Calculated properties

formula  symmetry  system  measured  theory  remark  result
orthorhombic TaZr2Ge6  C222  -  -  MACE-MPA-0 (machine-learned potential)  -  formation energy per atom -0.42 eV/atom
hexagonal GaInS3  P61  +2% (0001) biaxial strain  -  PBEsol  -  total energy per atom referenced to zero strain 2.581 meV per atom; mean in-plane normal stress in the tension-positive convention 0.993 GPa
tetragonal HgPbCdMgSe4  I-4  under 3 GPa  -  HSE06  -  computed band-gap energy 1.68 eV
tetragonal Al4Rh2Fe  I4/mmm  -  -  PBEsol  -  V/N 14.0 Å³/atom
monoclinic Zn2BaCs2S4  C2/m  using the Cs2BaZn2Se4 cell parameters  -  HSE06  -  computed band-gap energy 3.14 eV
cubic RhFe7V4Si4  P-43m  -  -  PBEsol  -  mass per unit volume 7.596 g/cm³; mean nearest-neighbor separation 2.397 angstrom; lattice constant a 5.615 angstrom; average distance from the V site to its 14 nearest neighbors 2.593 angstrom
trigonal Al4SnCo7  P-3m1  -  -  HSEsol  doubtful  V/N 12.5 Å³/atom
tetragonal BiPOS2  P4/nmm  -  -  rev-vdW-DF2  -  V/N 18.2 Å³/atom
tetragonal SnAu4  I4/m  -  -  BEEF-vdW  -  formation energy per atom -0.04 eV/atom
monoclinic In2Y7Se3  C2/m  +3% (001) biaxial strain  -  r2SCAN  -  V/N 28.1 Å³/atom
LaNb2Si2C  P4/mmm  -  -  r2SCAN  -  mean density of states in a window of roughly ±0.2 eV centred on EF 0.529 states/eV per atom
monoclinic ordered ScNbFeSi0.5Ge1.5  Cm  -1.5% (100) biaxial strain  -  r2SCAN  -  longest center-to-vertex distance in the Si coordination polyhedron 2.735 angstrom; out-of-plane strain normal to (100) 1.224 %
rhombohedral Ge4Si3C  R3m  +3% biaxial strain parallel to (11-20), zero out-of-plane strain  -  PBEsol  -  mean density of states in a window of roughly ±0.2 eV centred on EF 0.066 states/eV per atom; total energy per atom referenced to zero strain 21.85 meV per atom; mean in-plane normal stress in the tension-positive convention 5.819 GPa
rhombohedral Al2YCNO  R-3m  -  -  MACE-MPA-0+D3(BJ) (machine-learned potential)  -  Hill shear modulus 108.8 GPa; Young's modulus (Voigt–Reuss–Hill average) 266.7 GPa; elastic stiffness coefficient c11 313.9 GPa; elastic stiffness coefficient c12 111.4 GPa; elastic stiffness coefficient c13 80.06 GPa; elastic stiffness coefficient c33 290.6 GPa
monoclinic ordered Zr0.5Hf0.5S1.75Se0.25  Cm  -  -  PBEsol  doubtful: the gap is so narrow that the bands may be inverted  directionally averaged hole effective mass (harmonic mean) 0.382 m_0
monoclinic C18H8N4O2  P21/c  -  volume 10.16 Å³/atom (296 K, diffraction)  rVV10  -  V/N 9.7 Å³/atom